DFT results

NaCl-type LiI
functional: r²SCAN
remark: without LO-TO splitting
highest optical phonon frequency at Γ: 125 cm^-1
expt.: LiI (Fm-3m): highest zone-centre phonon 144 cm⁻¹ (film, far-infrared transmission)